First-principles data

tetragonal ScSi$_{2}$TaO$_{8}$ (space group No. 119) (under uniaxial strain of +2% in the [001] direction) was studied in DFT-HSE06, where its computed minimum vertical band gap equals 5.442 eV. Within HSE06@PBE, orthorhombic SnGa$_{2}$O$_{4}$ (space group No. 40) (+4.5% [001]/[100] shear strain) is found to have a computed minimum vertical band gap of 4.092 eV. Within DFT-PBEsol, rhombohedral MgAl$_{2}$ZrO$_{6}$ (space group No. 155) is found to have a computed minimum vertical band gap of 3.699 eV. monoclinic ordered Mg$_{0.5}$Zn$_{0.5}$H$_{2}$O$_{2}$ (space group No. 10) (-1.2% (100) biaxial strain) was studied in r2SCAN+D3(BJ), where its computed minimum vertical band gap equals 3.897 eV. trigonal MgZn$_{2}$O$_{3}$ (space group No. 156) (+1.5% (0001) biaxial strain) was studied in DFT-PBEsol, where its computed minimum vertical band gap equals 1.154 eV. Measurements on MgZn2O3 (alloy, P63mc) find a band gap of 3.99 eV (film, optical transmission). tetragonal ordered K$_{0.5}$Cs$_{0.5}$Cl$_{0.5}$I$_{0.5}$ (space group No. 123) was studied in DFT-HSE06, where its computed minimum vertical band gap equals 5.058 eV. Within DFT-PBE, orthorhombic ordered Sr$_{0.5}$Ca$_{0.5}$HfO$_{3}$ (space group No. 25) is found to have a computed minimum vertical band gap of 4.047 eV. Within PBE+D3(BJ), Sn2S3Se (space group Cm) is found to have a computed minimum vertical band gap of 0.784 eV. rhombohedral ordered SnSe$_{1.5}$S$_{0.5}$ (space group No. 166) was studied in DFT-HSE06, where its computed minimum vertical band gap equals 1.127 eV. A 2D slab of WSeS was studied in GFN1-xTB (tight binding), where its computed minimum vertical band gap equals 2.094 eV. InScAl2O6 (space group P21/c) was studied in optB86b-vdW, where its computed minimum vertical band gap equals 1.948 eV. Within GW (G0W0@PBE), trigonal Cd$_{3}$S$_{2}$Se (space group No. 156) is found to have a computed minimum vertical band gap of 1.281 eV. trigonal BaAg$_{2}$Se$_{2}$ (space group No. 164) (lattice fixed to that of BaAg$_{2}$S$_{2}$) was studied in HSEsol, where its computed minimum vertical band gap equals 1.655 eV. tetragonal ZrO$_{2}$ (space group No. 137) was studied in B3LYP, where its computed minimum vertical band gap equals 6.128 eV. Measurements on ZrO2 (tetragonal, P42/nmc) find a smallest direct gap of 5.87 eV (film, nanostructure, 5 nm layers in Al2O3 nanolaminate, Al2O3 absorption subtracted, optical transmission and reflection). Within HSE06@PBE, LuInTa2O8 (space group P2) (-1.5% biaxial strain in the (001) plane) is found to have a computed minimum vertical band gap of 5.722 eV. A 2D slab of Hf$_{3}$S$_{4}$Se$_{2}$ (uniaxial ΔL/L$_{0}$ = +1% along the in-plane direction orthogonal to a shortest lattice vector) was studied in GLLB-SC, where its computed minimum vertical band gap equals 2.058 eV. orthorhombic Ga$_{2}$AlAs$_{2}$Sb (space group No. 44) (under uniaxial strain of +0.75% in the [100] direction) was studied in PBE0@PBE, where its computed minimum vertical band gap equals 1.690 eV. Within HSE06@PBE, monoclinic ordered Mg$_{0.375}$Cd$_{0.625}$Te (space group No. 6) is found to have a computed minimum vertical band gap of 1.831 eV. Y2BiSbO7 (space group Imma) was studied in DFT-PBE, where its computed minimum vertical band gap equals 2.819 eV. Within HSE06@PBE, cubic BaZrO$_{3}$ (space group No. 221) (under uniaxial strain of -2.4% in the [110] direction) is found to have a computed minimum vertical band gap of 5.084 eV. Experimentally, unstrained BaZrO3 (cubic perovskite, Pm-3m) has a smallest direct gap of 4.86 eV (UV-visible transmittance). Within LDA (VWN), rhombohedral PbTiO$_{3}$ (space group No. 160) is found to have a computed minimum vertical band gap of 2.251 eV. Within PBE0@PBE, Rb2K3Cl5 (space group C2/m) (-1% biaxial strain in the (001) plane) is found to have a computed minimum vertical band gap of 7.448 eV. PbZn2S2Se (space group P3m1) was studied in WC, where its computed minimum vertical band gap equals 0.884 eV. Within mBJ, monoclinic PbGeCO$_{6}$ (space group No. 3) (pressurized to 7.5 GPa) is found to have a computed minimum vertical band gap of 2.235 eV. Within r2SCAN0, orthorhombic ordered Zr$_{0.75}$Ti$_{0.25}$S$_{2}$ (space group No. 25) is found to have a computed minimum vertical band gap of 2.940 eV. tetragonal ordered Hf$_{0.5}$Zr$_{0.5}$GeO$_{4}$ (space group No. 82) was studied in DFT-HSE06, where its computed minimum vertical band gap equals 5.871 eV. Within DFT-HSE06, trigonal ordered GaTe$_{0.25}$Se$_{0.25}$S$_{0.5}$ (space group No. 156) is found to have a computed minimum vertical band gap of 0.867 eV. hexagonal ZrSiC$_{2}$ (space group No. 186) was studied in GW (G0W0@PBEsol), where its computed minimum vertical band gap equals 1.208 eV. Within HSE06@PBE, trigonal ordered In$_{0.25}$Ga$_{0.75}$S (space group No. 156) (+2% (0001) biaxial strain) is found to have a computed minimum vertical band gap of 1.744 eV. Within DFT-PBEsol, trigonal ordered In$_{0.5}$Al$_{0.5}$N (space group No. 156) (+3% [0001] uniaxial strain, lateral dimensions fixed) is found to have a computed minimum vertical band gap of 0.435 eV. As measured, In0.5Al0.5N (alloy, wurtzite, P63mc) has an optical gap of 2.56 eV (film, sputtered on sapphire, degenerate n-type 10^20-10^21 cm-3, Burstein-Moss shifted). LiBO2 (space group P21/c) (-1.5% uniaxial strain along [001]) was studied in DFT-PBEsol, where its computed minimum vertical band gap equals 5.635 eV. Experimentally, unstrained LiBO2 (P21/c) has an optical gap of 7.56 eV (vacuum-UV transmission cutoff). Within DFT-PBE, tetragonal HfWO$_{5}$ (space group No. 107) is found to have a computed minimum vertical band gap of 1.557 eV.